First-principles data

crystal & symmetry & case & theory & remark & result & lab value \\
\hline
orthorhombic AuCs2PS4 & Pbcm, #57 & - & r²SCAN & - & shear modulus of elasticity 5 GPa; elastic modulus 14 GPa & - \\
orthorhombic Cl3CsLi2 & Pbcn, #60 & - & r²SCAN & - & magnetization M 0.0 μB per atom & - \\
orthorhombic Sc3Te(130) surface & Cmcm, #63 & - & r²SCAN+rVV10 & - & electron work function 3.4 eV & - \\
pyrite-type RhTe2(210) surface & - & - & r²SCAN & - & E_surf 0.6 J m-2 & - \\
orthorhombic AsHfSe & Immm, #71 & - & r²SCAN+rVV10 & - & average volume per atom 20 Å3/atom & - \\
rhombohedral Li3S8Y5 & R-3m, #166 & - & r²SCAN+rVV10 & - & shear modulus of elasticity 45 GPa; elastic modulus 110 GPa & - \\
orthorhombic In4PtSr & Cmcm, #63 & - & r²SCAN & - & crystal density 8.34 g/cm³; E_compound − E_competing phases -1 meV/atom; energy of cohesion 3.46 eV atom⁻¹; DOS at the Fermi level 0.32 per eV per atom & - \\
triclinic Al4Cu8In4PTe15 & P1, #1 & - & r²SCAN & - & magnetization M 0.0 μB per atom & - \\
tetragonal AlNbO12Sr4Ti2 & I4/mmm, #139 & - & r²SCAN+rVV10 & - & average volume per atom 12 Å3/atom & - \\
tetragonal Ga8In7Sb16Ti & I-42m, #121 & - & r²SCAN+rVV10 & the magnetic order is undecided & maximum local moment m_max 0.89 μB; magnetisation μ_0M 0.01 T; magnetic energy difference ΔE = E_other − E_FM (lowest-energy other order) 0.0 meV per magnetic atom & - \\
Y3BBr3 & I4132 & (110) surface & r²SCAN & - & E_surf 0.5 J m-2 & - \\
monoclinic CdGeNa(100) surface & P2_1/c, #14 & - & r²SCAN & - & E_surf 0.5 J m-2 & - \\
orthorhombic GaO4Sb & Cmmm, #65 & - & HSE06 & - & calculated bandgap 3.2 eV & - \\
cubic PdS32Y16Zn7 & P-43m, #215 & - & r²SCANh & - & calculated bandgap 0.8 eV & - \\
HfCuGeAs & P4/nmm & (112) surface & RPBE & - & ΔE_H (RPBE) -0.49 eV; ΔE_Cl (RPBE) -1.74 eV; RPBE adsorption energy of H relative to that of Cl 1.25 eV & - \\
orthorhombic CaO4Ru & Pbcn, #60 & - & r²SCAN & - & average volume per atom 13 Å3/atom & - \\
HfSi2O6 & Ibam & - & G0W0 with the Bethe-Salpeter equation (from r²SCAN) & - & energy of the lowest-lying direct excitonic state at the G₀W₀+BSE level 7.35 eV; calculated exciton binding energy E_b accounted for in the optical band gap 1.14 eV & - \\
PSe & P21/c & temperature: 300, carriers: electrons, doping: 19 & r²SCAN & - & best-to-worst-axis S²σ ratio at room temperature from AMSET, at the electron concentration that maximizes the best-axis S²σ 6.5; peak dimensionless figure of merit for electron carriers at room temperature with an assumed phonon thermal conductivity κ_ph 0.31; deformation potential constant E_1 for electrons 0.9 eV; electronic contribution to the dielectric constant as entered in AMSET 6.2 & - \\
Nd2CoGe2 & C2/m & (20-1) surface & r²SCAN & - & E_surf 0.7 J m-2 & - \\
rhombohedral Br3Cr & - & - & HSE06 & - & calculated bandgap 3.0 eV & optical gap 1.68 eV (4.2 K, optical absorption) \\
cubic O3PaTl & Pm-3m, #221 & - & HSE06 & - & HSE06 conduction-band complexity factor 2.9; HSE06 electron effective mass along the lightest direction 1.37 mₑ; HSE06 electron effective mass along the heaviest direction 1.37 mₑ; HSE06 minimum direct CB1–CB2 splitting near the CBM 0.32 eV; assured n-type complexity factor calculated with the HSE06 hybrid functional 2.6; assured conduction-band density of states effective mass at the HSE06 level 1.34 mₑ & - \\
B2 RuSi(110) surface & - & slab: large & RPBE & - & ΔE_H (RPBE) -0.06 eV & - \\
orthorhombic MgSe2Zn & Pmn2_1, #31 & - & r²SCAN & - & magnetization M 0.0 μB per atom & - \\
tetragonal Ge2Mn2Th(001) surface & I4/mmm, #139 & - & r²SCAN & - & electron work function 2.8 eV & - \\